Computed values

1. Ni3PdGeSi3 (Pm): r²SCAN (remark: doubtful: the k-mesh, or the interpolation on it, may be too coarse) DOS near E_F (about ±0.2 eV) 0.242 states/eV per atom
2. cubic SnO2 (Pa-3), -1% biaxial strain in the (111) plane: CHGNet 0.3.0 (machine-learned potential) volume 11.4 Å^3/atom [measured: unstrained SnO2 (P42/mnm): volume = 11.92 Å³/atom (diffraction)]
3. NiPt3Al6 (P3m1): GGA-PBE (remark: doubtful: it includes the strain energy of another functional's geometry) formation energy per atom -0.86 eV atom⁻¹
4. VPtTe4 (P2/m), -3% biaxial strain in the (100) plane: PBE+D3(BJ) longest center-to-vertex distance in the Te coordination polyhedron 2.729 angstrom, strain perpendicular to the (100) plane 4.048 %
5. Ni4GeSi3 (Pm), +1.5% biaxial strain in the (001) plane: GGA-PBE longest center-to-vertex distance in the Ni coordination polyhedron 2.860 angstrom, strain perpendicular to the (001) plane -1.381 %
6. Na2PdC2 (P-3m1), +2% biaxial strain in the (0001) plane, other dimensions held: GGA-PBEsol (remark: doubtful) reciprocal of the direction-averaged inverse hole effective mass 0.735 m_0
7. LuYAl2O6 (Pmma), Pmma order with 67% unlike pairs: GGA-PBEsol reciprocal of the direction-averaged inverse hole effective mass 1.004 m_0, highest Γ-point phonon frequency of the simulation cell 755.3 cm⁻¹, E − E(Imm2 ordering) 1.104 meV atom⁻¹
8. Ta3SbS10 (Pmm2): GGA-PBEsol theoretical density 4.570 g/cm3, mean nearest-neighbor separation 2.391 angstrom, unit-cell parameter a 4.678 angstrom, unit-cell parameter b 4.877 angstrom, c-axis length 15.69 angstrom, avg. 1NN shell distance (S site) 2.458 angstrom
9. HfPtS2Se2 (Pm): GGA-PBE computed direct band gap 0.768 eV
10. CuCdVO4 (Cmcm): PBE+U unit-cell parameter a 6.092 angstrom, unit-cell parameter b 9.221 angstrom, c-axis length 6.573 angstrom [measured: a = 5.921, b = 9.065, c = 6.635 Å (diffraction, on the paper's own axes)]
11. fluorite-type SrF2, at 6 GPa: GGA-PBE static dielectric constant ε_0 6.4 [measured: SrF2 (Fm-3m) at ambient pressure: static permittivity = 6.48]
12. BiSbO4 (Cmmm): GGA-PBE computed direct band gap 1.810 eV